How well do first-principles methods describe SmRhIn2 (Cmcm)?

Volume
- calculated, PBE: 22.63 Å³/atom
- calculated, r2SCAN: 22.12 Å³/atom
- expt.: 21.79 Å³/atom (diffraction)